Calculated properties

| crystal | symmetry | system | method | remark | result | experiment |
|---|---|---|---|---|---|---|
| InMnGaF₆ | P312 | - | PBEsol | - | calculated Eg 2.15 eV | - |
| Sc4InSnC2 | P-6m2 | Nb substituting for Sc (site 1 of 2), 1 in 16 | mBEEF | - | mean density of states in a window of roughly ±0.4 eV centred on EF 0.389 states/eV per atom | - |
| RbK₂BiI₆ | R3 | Sr atom occupying a K lattice site (SrK) (site 1 of 2), 1/8 substitution | r²SCAN | - | length of lattice vector a 8.671 Å; lattice constant c 23.12 Å; doped-site bond distance d_avg, averaged over the 6 nearest neighbours 3.310 Å; relative change in volume per atom -0.031 % | - |
| YRuRhSn | F-43m | (110) surface, 4.6 Å film | r²SCAN | - | vacuum work function 3.61 eV | - |
| SnGeSi₂Se₈ | C2 | neutral Sn-site vacancy (VSn), supercell size: 48 atoms | MGGAC | - | calculated highest occupied to lowest unoccupied eigenvalue gap 1.107 eV | - |
| Fe₄IrAl₅ | - | (110) slab, ≈8 Å thick, Al → Zn substitution at the outermost Al sites | PBEsol | - | net spin moment 0.78 μB/atom | - |
| (100) BaRuRhP₂ surface | I-4m2 | 5.9-Å-thick slab | HSE06 | - | vacuum work function 3.91 eV | - |
| (100) Cs₂NiBr₅ surface | I4mm | 15.0-Å-thick slab | vdW-DF-C09 | doubtful: it includes the strain energy of another functional's geometry | surface formation energy 0.26 J/m^2 | - |
| Mn2AlB2 MAB phase | Cmmm | - | HSE06 | - | mean density of states in a window of roughly ±0.4 eV centred on EF 0.124 states/eV per atom; spin polarization near EF 68.81 %; largest single-site spin moment (m_max) 0.621 Bohr magnetons | ordered moment 0.71 μB (for Mn, at 1.6 K, by neutron diffraction) |
| BaPd₂SnSb | P4/nmm | neutral Ba-site vacancy (VBa), supercell size: 30 atoms | HSE06 | - | mean density of states in a window of roughly ±0.4 eV centred on EF 0.441 states/eV per atom | - |
| MgCd₆SeTe₆ | R3m | - | HSE06 | - | length of lattice vector a 4.585 Å; lattice constant c 78.60 Å | - |
| WPd5Pt3 | Imm2 | - | mBEEF | - | mean density of states in a window of roughly ±0.4 eV centred on EF 0.821 states/eV per atom | - |